Task: estimate the PBE result for Ag1 Sc2 Sn1 (F-43m, cubic) (in the Li2AgSn lattice).
Answer: wavenumber of the lowest-lying optical phonon at the Brillouin zone centre (negative if imaginary) 107.8 cm⁻¹

Task: estimate the r2SCAN result for MgCdSnGeO6 (R3) (+1.5% biaxial strain in the (0001) plane).
Answer: a-axis lattice constant 5.326 Å, c lattice constant 13.63 Å, density 6.311 g/cm³, average nearest-neighbour interatomic distance 1.984 Å, distance from oxygen to the closest atom in its first coordination shell 1.904 Å and maximum distance from O to its first-shell neighbors 2.084 Å

Task: estimate the r2SCAN result for As3 Ga4 P1 (P-43m, cubic).
Answer: average volume per atom 22.1 Å³ per atom

Task: estimate the PBE result for Mo1 N2 W1 (P3m1, trigonal) (ε_biax = +1% in the (0001) plane).
Answer: average volume per atom 10.3 Å³ per atom

Task: estimate the PBE result for C1 Ge1 Si10 (Cm, monoclinic) ([010]–[001] shear strain: +3.38%).
Answer: wavenumber of the lowest-lying optical phonon at the Brillouin zone centre (negative if imaginary) 104.7 cm⁻¹

Task: estimate the GFN1-xTB (tight binding) result for cubic diamond (C) ((001) biaxial strain, ε∥ = +3%, ε⊥ = 0).
Answer: computed minimum vertical band gap 5.211 eV
In the lab, unstrained C (diamond, Fd-3m) shows a smallest direct gap of 7.3 eV (Γ25'v to Γ15c).

Q: What does PBE give for Hf1 Li2 O6 W1 (R3, rhombohedral) (+3.6% strain applied along the [0001] axis)?
A: The average strain perpendicular to the loading direction is -1.004 %.

Task: estimate the r2SCAN result for Ti3TaIrCu5 (Amm2) (at 8 GPa).
Answer: average volume per atom 13.4 Å³ per atom

Q: What does r2SCAN+D3(BJ) give for Mo1 S2 Se2 W1 (Pm, monoclinic)?
A: The computed band-gap energy is 0.95 eV.
When Mo1 S2 Se2 W1 (alloy, P63/mmc) is measured, the optical gap is 1.74 eV (nanostructure, UV-Vis absorbance).

Task: estimate the PBE+D3(BJ) result for Mo1 N1 (I4/mmm, tetragonal).
Answer: average volume per atom 11.4 Å³ per atom
In experiments on Mo1 N1 (P63mc), the volume is 10.01 Å³/atom (diffraction).

Q: What does rVV10 give for NbN (Fm-3m) (at 8 GPa)?
A: The electronic density of states near the Fermi level (within about 0.2 eV) is 0.464 states/eV per atom and the Fermi velocity averaged over the Fermi surface is 8.310 10⁵ m/s.

Task: estimate the PBEsol result for WCoAl10 (R-3).
Answer: computed band-gap energy 0.00 eV

Task: estimate the r2SCAN result for Ge1 O8 Si3 (Cmmm, orthorhombic).
Answer: CBM effective mass 0.42 m_0

Q: What does PET-MAD-S 1.6 (machine-learned potential) give for PdNiSi2 (P21/m) (+1.5% biaxial strain in the (001) plane)?
A: The elastic strain energy is -11.37 meV per atom and the average in-plane normal stress (+ tensile, − compressive) is 3.669 GPa.

Q: What does PET-OMAD-S (machine-learned potential) give for a sheet of MoSeTe?
A: The average two-dimensional elastic modulus E2D is 71.59 N/m.

Task: estimate the LDA result for Cs2 F1 H1 (R-3m, rhombohedral) (+2.4% strain applied along the [0001] axis) (remark: doubtful).
Answer: wavenumber of the lowest-lying optical phonon at the Brillouin zone centre (negative if imaginary) 45.68 cm⁻¹

Task: estimate the vdW-DF-C09 result for Ga5 In3 P8 (Pm, monoclinic).
Answer: CBM effective mass 0.14 m_0

Q: What does PBEsol give for Cd3MnS4 (Amm2)?
A: The net magnetization is 0.62 Bohr magnetons per atom.

Q: What does PBEsol give for VCoSi (F-43m)?
A: The wavenumber of the lowest-lying optical phonon at the Brillouin zone centre (negative if imaginary) is 308.3 cm⁻¹.

Q: What does PBEsol give for Nb3 P4 Ta1 (C2, monoclinic) (+2% strain applied along the [100] axis)?
A: The elastic strain energy is 7.183 meV per atom and the uniaxial stress (+ tensile, − compressive) is 7.580 GPa.

Q: What does PBE give for As1 Bi3 (Cm, monoclinic)?
A: The average volume per atom is 32.9 Å³ per atom.

Q: What does PBE give for Mn1 O4 S1 (Cmcm, orthorhombic)?
A: The largest local magnetic moment (spin contribution) is 4.544 Bohr magnetons.
When Mn1 O4 S1 (Cmcm) is measured, the ordered moment is 4.8 μB (orthorhombic, for Mn, 4.2 K).

Task: estimate the r2SCAN result for Al2 Rh1 Ru3 Ti2 (P4/mmm, tetragonal) (ε_biax = -1% in the (001) plane).
Answer: a-axis lattice constant 3.015 Å, c lattice constant 12.11 Å, density 8.381 g/cm³, average nearest-neighbour interatomic distance 2.574 Å, distance from aluminum to the closest atom in its first coordination shell 2.562 Å and maximum distance from Al to its first-shell neighbors 3.015 Å

Q: What does PBEsol give for Ge3 N8 Si3 (Pm, monoclinic) (ε_biax = +0.8% in the (010) plane)?
A: The maximum distance from Ge to its first-shell neighbors is 1.864 Å and the (010) out-of-plane strain is -0.340 %.